First-principles data

formula, symmetry, system, theory, result, lab value
rhombohedral terbium silver manganese oxide (TbAgMn6O8), R3, -, PBE+U, a-axis length 9.117 angstrom; lattice parameter c 8.631 angstrom, -
NaLiTaNbO6, R3, +0.75% biaxial strain in the (0001) plane, DFT (PBEsol), a-axis length 5.384 angstrom; lattice parameter c 13.71 angstrom; crystal density 5.788 g cm⁻³; ⟨dNN⟩ 1.977 angstrom; minimum first-shell distance around Li 2.188 angstrom; distance from Li to its farthest first-shell neighbor 2.276 angstrom, -
CrB-type SrSi, Cmcm, +2.4% biaxial strain in the (100) plane, DFT (PBE), a-axis length 4.742 angstrom; unit-cell edge length b 11.66 angstrom; lattice parameter c 4.144 angstrom; crystal density 3.353 g cm⁻³; ⟨dNN⟩ 2.902 angstrom; minimum first-shell distance around Sr 3.270 angstrom, "SrSi (Cmcm): a = 4.83, b = 11.33, c = 4.04 Å (diffraction, on the paper's own axes); unstrained SrSi (CrB type (CaSi isotype), Cmcm): density 3.47 g/cm³ (single crystal, X-ray density)"
hexagonal CaPt5 intermetallic, P6/mmm, +1% biaxial strain in the (11-20) plane, DFT (PBEsol), a-axis length 5.343 angstrom; lattice parameter c 4.416 angstrom; crystal density 15.59 g cm⁻³; ⟨dNN⟩ 2.728 angstrom; minimum first-shell distance around Pt 2.634 angstrom; distance from Pt to its farthest first-shell neighbor 2.695 angstrom, "unstrained CaPt5 (Cu5Ca type, P6/mmm): a = 5.322, c = 4.368 Å"
tetragonal barium strontium ruthenium oxide (BaSrRuO4), I4mm, +1% biaxial strain in the (001) plane, DFT (PBEsol), a-axis length 3.930 angstrom; lattice parameter c 13.01 angstrom; crystal density 6.448 g cm⁻³; ⟨dNN⟩ 2.159 angstrom; minimum first-shell distance around Ru 1.966 angstrom; distance from Ru to its farthest first-shell neighbor 2.094 angstrom, -
zinc-blende manganese telluride, -, at 3 GPa, DFT (PBE), a-axis length 6.209 angstrom; crystal density 5.066 g cm⁻³; ⟨dNN⟩ 2.688 angstrom; avg. NN distance at the Mn site (4 neighbors) 2.688 angstrom, "MnTe (hexagonal, P63/mmc) at ambient pressure: density 6 g/cm³ (298 K); MnTe (α, zinc blende, F-43m) at ambient pressure: a = 6.338 Å (298 K)"
monoclinic AlAs2I2V, Cm, -, PBE+D3(BJ), a-axis length 15.08 angstrom; unit-cell edge length b 3.692 angstrom; lattice parameter c 6.028 angstrom; crystal density 5.126 g cm⁻³; ⟨dNN⟩ 2.559 angstrom; angle between the a and c axes of the conventional cell 111.6 degrees, -
MnSiN2, Pna21, +0.5% biaxial strain in the (010) plane, DFT (r2SCAN), a-axis length 5.263 angstrom; unit-cell edge length b 6.423 angstrom; lattice parameter c 5.100 angstrom; crystal density 4.278 g cm⁻³; ⟨dNN⟩ 1.831 angstrom; minimum first-shell distance around N 1.737 angstrom, "MnSiN2 (orthorhombic wurtzite-derived (beta-NaFeO2 type), Pna21): a = 5.266, b = 6.519, c = 5.073 Å (295 K, Pna21 setting, synchrotron powder XRD, on the paper's own axes); unstrained MnSiN2 (β-NaFeO2 type, Pna21): density 4.22 g/cm³ (directly measured, not X-ray)"
monoclinic gallium aluminum antimonide (Ga2AlSb3), C2/m, -, DFT (r2SCAN), a-axis length 5.985 angstrom; unit-cell edge length b 5.700 angstrom; lattice parameter c 8.186 angstrom; crystal density 6.358 g cm⁻³; ⟨dNN⟩ 2.850 angstrom; angle between the a and c axes of the conventional cell 95.94 degrees, -
orthorhombic strontium hafnium bismuth antimonide (SrHfBi2Sb2), Aem2, +1.5% biaxial strain in the (100) plane, DFT (PBEsol), a-axis length 18.37 angstrom; unit-cell edge length b 6.290 angstrom; lattice parameter c 6.164 angstrom; crystal density 8.650 g cm⁻³; ⟨dNN⟩ 3.054 angstrom; minimum first-shell distance around Sr 3.346 angstrom, -
hexagonal BBa3O7P, P6_3mc, -1.5% uniaxial strain along [0001], DFT (r2SCAN), a-axis length 5.540 angstrom; lattice parameter c 14.48 angstrom; crystal density 4.883 g cm⁻³; ⟨dNN⟩ 1.769 angstrom; minimum first-shell distance around O 1.392 angstrom; distance from O to its farthest first-shell neighbor 1.540 angstrom, "unstrained BBa3O7P (hexagonal, P63mc): density 4.883 g/cm³ (calculated from X-ray cell); unstrained BBa3O7P (P63mc): a = 5.49, c = 14.755 Å"
tetragonal lead tin titanium oxide (Pb2SnTiO6), P4/mmm, at 6 GPa, DFT (PBEsol), a-axis length 3.967 angstrom; lattice parameter c 7.886 angstrom; crystal density 9.058 g cm⁻³; ⟨dNN⟩ 2.110 angstrom; minimum first-shell distance around Sn 1.983 angstrom; distance from Sn to its farthest first-shell neighbor 2.043 angstrom, -
InAl4P5, R3m, -1% uniaxial strain along [0001], DFT (PBE), a-axis length 3.962 angstrom; lattice parameter c 48.02 angstrom; crystal density 2.881 g cm⁻³; ⟨dNN⟩ 2.385 angstrom; minimum first-shell distance around Al 2.354 angstrom; distance from Al to its farthest first-shell neighbor 2.407 angstrom, -
orthorhombic Ag2NiSn intermetallic, Pmmn, -, DFT (PBEsol), a-axis length 4.548 angstrom; unit-cell edge length b 5.503 angstrom; lattice parameter c 5.155 angstrom; crystal density 10.12 g cm⁻³; ⟨dNN⟩ 2.716 angstrom, -
orthorhombic lanthanum lutetium aluminum sulfide (La2LuAl3S9), Cmmm, at 6 GPa, DFT (r2SCAN), a-axis length 6.431 angstrom; unit-cell edge length b 19.53 angstrom; lattice parameter c 4.523 angstrom; crystal density 4.807 g cm⁻³; ⟨dNN⟩ 2.406 angstrom; avg. NN distance at the S site (2 neighbors) 2.288 angstrom, -
ZnMn3O7, R-3, -2% biaxial strain in the (0001) plane, DFT (PBEsol), a-axis length 7.357 angstrom; lattice parameter c 14.61 angstrom; crystal density 4.977 g cm⁻³; ⟨dNN⟩ 1.860 angstrom; minimum first-shell distance around O 1.832 angstrom; distance from O to its farthest first-shell neighbor 1.946 angstrom, "unstrained ZnMn3O7 (R-3): a = 7.55, c = 14.22 Å (X-ray diffraction)"
RhCu, Pmma, -1.2% uniaxial strain along [010], DFT (PBE), a-axis length 4.354 angstrom; unit-cell edge length b 2.653 angstrom; lattice parameter c 4.588 angstrom; crystal density 10.43 g cm⁻³; ⟨dNN⟩ 2.606 angstrom; minimum first-shell distance around Cu 2.597 angstrom, -
cubic ordered Cs0.5Rb0.5CdF3, Fm-3m, -2% uniaxial strain along [111], DFT (PBE), a-axis length 9.048 angstrom; crystal density 4.999 g cm⁻³; ⟨dNN⟩ 2.444 angstrom; minimum first-shell distance around F 2.262 angstrom; distance from F to its farthest first-shell neighbor 2.262 angstrom; average transverse strain 0.696 %, -
monoclinic ordered K0.5Na0.5Co2Se2, C2/m, +0.75% biaxial strain in the (001) plane, DFT (PBE), a-axis length 13.53 angstrom; unit-cell edge length b 3.893 angstrom; lattice parameter c 7.691 angstrom; crystal density 5.248 g cm⁻³; ⟨dNN⟩ 2.538 angstrom; minimum first-shell distance around Co 2.336 angstrom, -
HfZr3O8, Cmmm, -, DFT (PBEsol), a-axis length 7.149 angstrom; unit-cell edge length b 10.11 angstrom; lattice parameter c 3.575 angstrom; crystal density 7.457 g cm⁻³; ⟨dNN⟩ 2.182 angstrom, -
trigonal CN2Nb2Ti, P3m1, -1.2% uniaxial strain along [11-20], DFT (r2SCAN), a-axis length 3.078 angstrom; lattice parameter c 7.730 angstrom; crystal density 7.218 g cm⁻³; ⟨dNN⟩ 2.171 angstrom; minimum first-shell distance around Nb 2.187 angstrom; distance from Nb to its farthest first-shell neighbor 2.234 angstrom, -
HgZn4Se4Te, Imm2, -1.2% biaxial strain in the (001) plane, DFT (PBE), a-axis length 4.139 angstrom; unit-cell edge length b 4.139 angstrom; lattice parameter c 30.16 angstrom; crystal density 5.821 g cm⁻³; ⟨dNN⟩ 2.529 angstrom; minimum first-shell distance around Te 2.631 angstrom, -
hexagonal gadolinium iridium silicide (Gd2IrSi3), P6/mmm, -, PBE+U, a-axis length 8.198 angstrom; lattice parameter c 4.088 angstrom, -
orthorhombic lead zirconium titanium oxide (Pb3ZrTi2O9), Pmm2, +2% biaxial strain in the (001) plane, DFT (r2SCAN), a-axis length 4.059 angstrom; unit-cell edge length b 12.07 angstrom; lattice parameter c 4.181 angstrom; crystal density 7.723 g cm⁻³; ⟨dNN⟩ 2.036 angstrom; minimum first-shell distance around Ti 1.766 angstrom, -
trigonal ordered YIn0.5Ga1.5N3, P31m, -3% biaxial strain in the (0001) plane, DFT (PBEsol), a-axis length 5.767 angstrom; lattice parameter c 5.688 angstrom; crystal density 5.938 g cm⁻³; ⟨dNN⟩ 1.994 angstrom; minimum first-shell distance around Ga 1.917 angstrom; distance from Ga to its farthest first-shell neighbor 2.026 angstrom, -
trigonal indium gallium aluminum phosphide (InGaAlP3), P3m1, -1% biaxial strain in the (0001) plane, DFT (PBE), a-axis length 3.958 angstrom; lattice parameter c 9.885 angstrom; crystal density 3.769 g cm⁻³; ⟨dNN⟩ 2.406 angstrom; minimum first-shell distance around Al 2.366 angstrom; distance from Al to its farthest first-shell neighbor 2.408 angstrom, -
hexagonal CSi3Ta2V3, P6_3/mcm, -, DFT (PBE), a-axis length 7.238 angstrom; lattice parameter c 5.366 angstrom, -
trigonal ordered SrAl0.25Ga0.75SiH, P3m1, -, DFT (PBEsol), a-axis length 8.328 angstrom; lattice parameter c 4.831 angstrom; crystal density 4.024 g cm⁻³; ⟨dNN⟩ 2.101 angstrom, -
tetragonal calcium thallium silicide (CaTl2Si2), P4mm, -0.5% biaxial strain in the (110) plane, DFT (PBEsol), a-axis length 4.480 angstrom; lattice parameter c 7.058 angstrom; crystal density 5.919 g cm⁻³; ⟨dNN⟩ 2.825 angstrom; minimum first-shell distance around Si 2.738 angstrom; distance from Si to its farthest first-shell neighbor 3.236 angstrom, -
HgInGaSe4, Aem2, at 2 GPa, DFT (PBEsol), a-axis length 7.945 angstrom; unit-cell edge length b 7.859 angstrom; lattice parameter c 11.30 angstrom; crystal density 6.597 g cm⁻³; ⟨dNN⟩ 2.478 angstrom; minimum first-shell distance around Se 2.389 angstrom, -
rhombohedral ordered Mg0.625Hg0.375S0.5Se0.5, R3m, +3% biaxial strain in the (0001) plane, DFT (PBE), a-axis length 4.333 angstrom; lattice parameter c 80.69 angstrom; crystal density 4.433 g cm⁻³; ⟨dNN⟩ 2.573 angstrom; minimum first-shell distance around Mg 2.465 angstrom; distance from Mg to its farthest first-shell neighbor 2.625 angstrom, -
triclinic scandium aluminum indium nitride (Sc3Al2InN6), P1, Cm order, DFT (r2SCAN), a-axis length 4.472 angstrom; unit-cell edge length b 5.385 angstrom; lattice parameter c 6.161 angstrom; crystal density 5.025 g cm⁻³; ⟨dNN⟩ 2.118 angstrom, -